Simulation summary

| Formula | Space group | System | Functional | Remark | Result | expt. |
|---|---|---|---|---|---|---|
| NbS8W3 | - | 2D form, -1.2% uniaxial strain along a shortest lattice vector | DFT (PBEsol) | - | vacuum work function 5.78 eV | - |
| SiO2 | P42/mnm | on the lattice of GeO2 | SevenNet-0 (machine-learned potential) | - | bulk modulus 87 GPa | unstrained SiO2 (amorphous, silica glass): bulk modulus 37 GPa |
| ordered ZnS0.5Se0.5 | #186 | +2% biaxial strain in the (0001) plane | DFT (PBE) | - | strain energy Es 6.510 meV/atom; average of the two in-plane principal stresses (tension taken as positive) 2.442 GPa | - |
| Cs2MnO9Sn3 | #194 | - | PBE+U | - | largest local spin magnetic moment μ_spin 3.150 μ_B | - |
| FeLa2O6Sc | #148 | at 10 GPa | mBJ | - | largest local spin magnetic moment μ_spin 0.897 μ_B | - |
| ordered VSn0.5Ge0.5 | #47 | at 12 GPa | r2SCAN meta-GGA | - | density of states within about 0.2 eV of the Fermi energy 0.722 states/eV per atom; average Fermi velocity 4.093 10⁵ m/s | - |
| Hg2S3Zn | #5 | - | DFT-LDA | doubtful: it includes the strain energy of another functional's geometry | formation energy from the elements -0.41 eV per atom | - |
| Hg2SeTe | P3m1 | - | DFT-LDA | doubtful | isotropic shear modulus μ (Hill approximation) 13.07 GPa; VRH-averaged elastic modulus E 36.09 GPa; elastic modulus C11 67.60 GPa; elastic modulus C12 45.61 GPa; elastic modulus C13 35.47 GPa; elastic modulus C33 84.10 GPa | - |
| MgZnO2 | Cm | - | DFT-LDA | doubtful: it includes the strain energy of another functional's geometry | formation energy from the elements -2.19 eV per atom | - |
| HfTi3N4 | Cmmm | - | DFT (PBE) | - | density of states within about 0.2 eV of the Fermi energy 0.423 states/eV per atom | - |
| Co | Fm-3m | - | PW91 | - | density of states within about 0.2 eV of the Fermi energy 1.128 states/eV per atom; average Fermi velocity 3.794 10⁵ m/s; spin polarization near EF -73.67 %; largest local spin magnetic moment μ_spin 1.670 μ_B | Co (cubic close-packed (fcc), nanocrystalline, Fm-3m): ordered moment 1.8 μB (film, 21.6 nm, for Co, 300 K, SQUID magnetometry) |
| KNiSiO4 | P63 | - | r2SCAN meta-GGA | - | net magnetization 0.00 μB per atom | - |
| CO4Si | #20 | - | MACE-MPA-0 (machine-learned potential) | - | formation energy from the elements -1.96 eV per atom | - |
| BCIn | #187 | - | DFT (PBEsol) | - | formation energy from the elements 0.42 eV per atom | - |
| Ruddlesden-Popper Mo2O7Sr3 | #139 | +2% biaxial strain in the (001) plane, other dimensions held | RPBE | doubtful | strain energy Es 10.41 meV/atom | - |
| AlCu6Ge | #25 | +2% biaxial strain in the (100) plane, other dimensions held | PBE+D3 | - | density of states within about 0.2 eV of the Fermi energy 0.277 states/eV per atom | - |
| Co3Cu | #187 | - | DFT (PBE) | doubtful: it includes the strain energy of another functional's geometry | formation energy from the elements 0.09 eV per atom | - |
| Cl6Cs2WZr | #164 | - | optB88-vdW | - | formation energy from the elements -1.65 eV per atom | - |
| NiSi | #216 | at 12 GPa | MACE-MPA-0 (machine-learned potential) | without LO-TO splitting | highest Γ-point phonon frequency 395 cm-1 | NiSi (Pnma): highest zone-centre phonon 398 cm⁻¹ (film, Raman scattering at room temperature) |
| CaF2-type CoSi2 | - | +1.6% biaxial strain in the (001) plane | MACE-MPA-0 (machine-learned potential) | - | strain energy Es 3.447 meV/atom; average of the two in-plane principal stresses (tension taken as positive) 2.673 GPa | - |
| Ti6TaVC4 | Cm | at 3 GPa | DFT (PBE) | - | distance from Ti to its farthest first-shell neighbor 2.122 Å; volume change -1.904 % | - |
| BiIn | #225 | - | DFT (PBEsol) | - | cell volume per atom 29.8 Å³ per atom | BiIn (P4/nmm): volume 29.88 Å³/atom (diffraction) |
| SnGeSi2O8 | Imm2 | +1% biaxial strain in the (001) plane | DFT (PBEsol) | - | theoretical E_gap 2.49 eV | - |
| Ge2MgO6Zn | #146 | on the lattice of MgZnSn2O6 | DFT-LDA | - | average electron effective mass 0.22 m_e | - |